## isolated neutral Na–Mg atom pair, lowest electronic state found, relative to the separate atoms
scalar-relativistic MP2 results
remark: not checked against measurements
interaction energy (0.35 Å apart): 907.3 eV
interaction energy (0.4 Å apart): 645.8 eV
interaction energy (0.45 Å apart): 476.0 eV
interaction energy (0.5 Å apart): 363.3 eV
interaction energy (0.6 Å apart): 234.8 eV
interaction energy (0.7 Å apart): 156.7 eV

## the gas-phase dissociation CF3CH2CH3 → CF3 + C2H5, parent molecule: 1,1,1-trifluoropropane
PBE0-D3(BJ)//ωB97X-D3(BJ) results
remark: not checked against measurements
bond dissociation energy at 0 K: 4.12 eV

## cubic ScAl (space group Pm-3m), V_Sc–F complex, F next to 2 Al and 3 Sc, including the vacancy's formation, F taken from HF with release of H2, removed Sc referred to the pure element
r²SCAN+rVV10 on rescaled r²SCAN geometries results
remark: not checked against measurements
solution energy (without zero-point energy): 0.59 eV
solution energy (with zero-point energy from r2SCAN): 0.52 eV

## amorphous InGaZnO4 (cooled at 3 K/ps), O atom (bonded to 2 In and 1 Ga; 2.57 Å from the defect) at an O vacancy holding one H (charge -1; as H on metal; the missing O was bonded to 1 In and 2 Ga; nearest metals Ga at 1.6 Å, In at 1.6 Å, Ga at 2.2 Å, In at 3.1 Å and Ga at 3.6 Å)
r²SCAN results
remark: not checked against measurements; a learned potential made the glass; metals trap two of the electrons, and in HSE06 such forms are almost never as stable as charge +1; without the cell's charged background, about 0.2 eV higher per unit of positive charge; with the core hole its sign may differ
initial-state O 1s binding-energy shift (relative to its element's mean in the defect-free film): -0.30 eV
initial-state O 1s binding-energy shift (relative to the same atom without the defect): -0.12 eV

## isolated neutral Ne–Ir atom pair, lowest electronic state found, spin-unrestricted
scalar-relativistic Hartree-Fock results
remark: unlike r2SCAN's
net number of unpaired spins (0.6 Å apart): 3
net number of unpaired spins (0.7 Å apart): 3
net number of unpaired spins (1.8 Å apart): 3

## gaseous MgCl(NEt2), name: chloro(diethylamido)magnesium
ωB97M-V without VV10//ωB97X-D3(BJ) results
remark: not checked against measurements
mean static electronic polarizability: 14.5 Å³

## rutile SnO2 (space group P42/mnm)
HSE06 (partly with r²SCAN force constants) + Boltzmann transport (3- and 4-phonon and isotope scattering) results
remark: not checked against measurements
lattice thermal conductivity at 300 K (perpendicular to c): 40.9 W/(m K)
lattice thermal conductivity at 300 K (along c): 61.3 W/(m K)
measured: thermal conductivity 98 W/(m K) (along c, 300 K)

## bare Mo(110) slab, C atom (bonded to H, 2 C and Ru; one of 2 alike) of intact adsorbed RuCp2, coverage 0.89 per nm²
r²SCAN ΔSCF on r²SCAN+rVV10 geometries results
remark: not checked against measurements; partly dissociated, with a bond stretched by over 18%
core-level C 1s binding-energy shift (relative to C bonded to H, 2 C and Ru in gaseous RuCp2, after adding the adsorbate-free surface's work function): -1.27 eV
initial-state part of the C 1s shift (relative to C bonded to H, 2 C and Ru in gaseous RuCp2, after adding the adsorbate-free surface's work function): 1.03 eV
final-state (screening) part of the C 1s shift (relative to C bonded to H, 2 C and Ru in gaseous RuCp2, after adding the adsorbate-free surface's work function): -2.30 eV

## CH3N(C)CHC(a) → CH3NC(a) + CHC(a) on the cobalt (0001) surface
r²SCAN+rVV10//rev-vdW-DF2 results
remark: the same calculation in rev-vdW-DF2 missed its lab check
activation barrier from the adsorbed reactant: 1.22 eV

## Al0.67Sc0.33N, layered hexagonal, buckling suppressed by constraint, Hf dopant on 18.8% and compensating V_cation on 6.25% of cation sites, stress-free, one quasi-random Al20Sc16Hf9N48 cell
HSE06 on r²SCAN+rVV10 geometries results
remark: not checked against measurements
energy relative to the wurtzite phase: 14.9 meV per formula unit

## isolated neutral C–Fe atom pair, lowest electronic state found, classical scattering by the repulsive part of the potential, C striking Fe at rest, by laboratory energy
scalar-relativistic r²SCAN results
remark: not checked against measurements
nuclear stopping cross section (at 122 eV): 62.6 eV Å²
nuclear stopping cross section (at 365 eV): 112 eV Å²
nuclear stopping cross section (at 1215 eV): 174 eV Å²
nuclear stopping cross section (at 3645 eV): 213 eV Å²

## Mg and Mo co-doped wurtzite GaN (25% and 8.33% of cation sites, respectively), stress-free, one quasi-random Ga32Mg12Mo4N48 cell
r²SCAN+rVV10 results
remark: not checked against measurements; the gap is narrow, which makes responses unsure
electromechanical coupling kt²: 3.4 %

## 4-layer WSe2 with AbA BcB AbA BcB stacking, sites lettered from the bottom, anions in capitals, doped by two symmetric gates, carriers at 300 K, atoms held fixed, steps are vacuum above minus below, each extrapolated to the plane midway between the outermost atoms
rev-vdW-DF2 with spin-orbit coupling results
remark: the same calculation in r2SCAN+rVV10 missed its lab check
electrostatic potential step with 3×10¹³ holes per cm²: -12.7 mV
electrostatic potential step with 1×10¹³ holes per cm²: -27.5 mV
electrostatic potential step with 0.3×10¹³ holes per cm²: -44.8 mV
electrostatic potential step with no carriers: -53.1 mV
electrostatic potential step with 0.3×10¹³ electrons per cm²: -54.2 mV
electrostatic potential step with 1×10¹³ electrons per cm²: -51.6 mV

## Mg-doped wurtzite ZnO with Mg on 66.7% of cation sites, stress-free, one quasi-random Mg32Zn16O48 cell
r²SCAN+rVV10 results
remark: not checked against measurements
lattice constant a: 3.257 Å
lattice constant c: 5.101 Å

## adlayer of atomic Ru on Ru/Si-terminated CsCl-type RuSi(110), 0.97 nm² cell
rev-vdW-DF2 results
remark: not checked against measurements; the program warned about an electronic state
mean formation energy per adsorbate (16.5 per nm², against Ru(s)): 0.70 eV

## Sn-doped tetragonal Hf0.5Zr0.5O2 (P42/nmc) with 18.8% of the cation sites substituted, stress-free, one quasi-random Hf13Zr13Sn6O64 cell
HSE06 results
remark: not checked against measurements; the tetragonal cell is distorted, and is tetragonal only on average
shortest edge of the pseudocubic cell: 5.063 Å
middle edge of the pseudocubic cell: 5.091 Å
longest edge of the pseudocubic cell: 5.329 Å

## Be (space group P63/mmc), cleavage on the (01-12) plane, cut between atomic planes 0.44 Å apart
r²SCAN results
remark: not checked against measurements
relaxed work of separation (both faces together, in the 1×1 cell): 4.62 J/m²
rigid work of separation (both faces together, unrelaxed): 4.84 J/m²
peak traction (in rigid separation): 40.4 GPa
opening at the peak traction: 0.6 Å
rigid work of separation per broken bond: 0.36 eV

## gaseous WOCl4⁻, doublet, anion of: tetrachlorooxotungsten
ωB97X-D3(BJ) results
W-O distance: 1.672 Å
W-Cl distance (center to ligand): 2.355 Å
smallest Cl-W-Cl angle: 86 degrees
largest Cl-W-Cl angle: 149 degrees
Cl-W-O angle: 106 degrees

## Ta(NtBu)(NEtMe)3 adsorbed on bare Cu(111), coverage 0.67 per nm², intact
rev-vdW-DF2 results
remark: the same calculation in r2SCAN+rVV10 missed its lab check
adsorption energy (negative if bound): -1.43 eV

## the gas-phase dissociative electron attachment e⁻ + ReOCl2 → ReOCl + Cl⁻
B2GP-PLYP-D3(BJ)//ωB97X-D3(BJ) results
remark: not checked against measurements
thermochemical threshold energy at 0 K: 0.88 eV

## clean (110) surface of RuAl, surface Ru atom (bonded to H, 6 Al and 4 Ru; level with the adsorbate-free surface's top heavy atom; one of 2 alike) beside intact adsorbed Zr(NMe2)4, coverage 1.00 per nm²
r²SCAN on r²SCAN+rVV10 geometries results
Bader charge of Ru (ground state): -1.77 e
Bader charge of Ru (with the core hole, counting its charge): -1.60 e

## amorphous SiO2 with 4.1 OH per nm², C atom (in C8H25N4Sn; bonded to 3 H and N; one of 8 alike) of reacted Sn(NMe2)4 (turned into C8H25N4Sn (with H from the slab, on O)), coverage 0.69 per nm²
r²SCAN ΔSCF on r²SCAN+rVV10 geometries results
remark: not checked against measurements; one small patch, and a learned potential made the glass; the surface is metastable, as it has a lower form; other products may be lower
core-level C 1s binding-energy shift (relative to C bonded to 3 H and N in gaseous Sn(NMe2)4): 0.26 eV
initial-state part of the C 1s shift (relative to C bonded to 3 H and N in gaseous Sn(NMe2)4): 0.86 eV
final-state (screening) part of the C 1s shift (relative to C bonded to 3 H and N in gaseous Sn(NMe2)4): -0.60 eV

## one Rh atom on free-standing monolayer h-BN with a six-atom hole (one ring) whose 6 rim atoms each carry one H, where it lands
r²SCAN+rVV10 results
Bader charge of Rh: 0.12 e
Hirshfeld moment of Rh: 0.93 μB
net spin moment: 1 μB
shortest Rh-N distance: 2.18 Å
shortest Rh-B distance: 2.20 Å

## gas-phase reaction SiH3(StBu) → SiH2 + tBuSH
CCSD(T)//PBE0-D3(BJ) results
remark: not checked against measurements; the saddle lies below the separated products
activation enthalpy at 298 K (one step): 254.4 kJ/mol

## gas-phase reaction Co(CO)(NO)(PF3)⁻ → Co(CO)(PF3) + NO⁻
ωB97M-V//ωB97X-D3(BJ) results
remark: not checked against measurements; the double hybrid and the other functionals disagree; spin-contaminated
dissociation energy at 0 K: 3.37 eV

## c-[C(CHCH2)CHCHCHCH]* + O* → c-[C(CHCH)CHCHCHCH]* + OH* on Rh(211)
RPBE//rev-vdW-DF2 results
remark: not checked against measurements
reaction energy (each species adsorbed separately): 0.40 eV

## Ru(PhEt)(chd) adsorbed on Ru(0001) precovered with 3.8 NH per nm², 1.59 nm² cell, PhEt: ethylbenzene, chd: 1,3-cyclohexadiene
rev-vdW-DF2 results
shortest bond from adsorbate C to surface Ru: 2.21 Å
longest C-C bond length within the adsorbate: 1.54 Å
longest Ru-C bond length within the adsorbate: 2.34 Å

## dissociation of Ir(cyclo[C(CH2)CHCHCHCH])(COD)* into Ir(COD)* and cyclo[C(CH2)CHCHCHCH]* on the Ir(211) surface, cod: 1,5-cyclooctadiene
harmonic transition-state theory on RPBE//rev-vdW-DF2 results
log10 of the forward rate constant in s⁻¹ (200 °C): 10.9
log10 of the forward rate constant in s⁻¹ (300 °C): 11.3
log10 of the forward rate constant in s⁻¹ (400 °C): 11.6
log10 of the backward rate constant in s⁻¹ (300 °C, per site at unit coverages): -3.9

## transition state of the gas-phase protolysis Pt(MeCp)(CH3)3 + HN(CH3)2 → Pt(N(CH3)2)(MeCp)(CH3)2 + CH4, singlet path
ωB97X-D3(BJ) results
Pt-C distance (breaking bond): 2.38 Å
Pt-C Mayer bond order (breaking bond): 0.47
H-N distance (breaking bond): 1.34 Å
H-N Mayer bond order (breaking bond): 0.35
Pt-N distance (forming bond): 2.11 Å
Pt-N Mayer bond order (forming bond): 0.47

## wurtzite AlN (space group P63mc), silicon atom occupying a nitrogen lattice site, charge 0, spin 1/2, about C1 symmetry, nucleus: N with 4 Al at 1.87 to 1.89 Å, 3.13 Å from the atom with the most spin
HSE06 results
principal ¹⁴N hyperfine value (smallest in size): 2.77 MHz
principal ¹⁴N hyperfine value (middle in size): 2.82 MHz
principal ¹⁴N hyperfine value (largest in size): 6.73 MHz
core-polarization part of the isotropic ¹⁴N hyperfine coupling: -1.16 MHz

## the reaction CH3CH2CH2CH* → CH3CH2CH2C* + H* on Si-terminated C54-TiSi2(111)
optB88-vdW//rev-vdW-DF2 results
remark: not checked against measurements
reaction energy (each species adsorbed separately): 0.12 eV

## H2O impurity (one molecule, intact or as two OH) in amorphous 1:1:2 In-Ga-Zn oxide, at a site beside a void where it rests at charge 0 as two hydroxyls, with O bonded to Ga at 1.91 Å, In at 2.13 Å, and O bonded to Zn at 1.98 Å, In at 2.21 Å, Fermi level at the conduction band minimum, against water vapour
HSE06 (relaxed in HSE06) results
remark: a learned potential made the glass; not checked against measurements, and a related check on crystals missed; without dispersion; one site in one model; includes a lasting rearrangement of the glass
formation energy (charge 0): -1.07 eV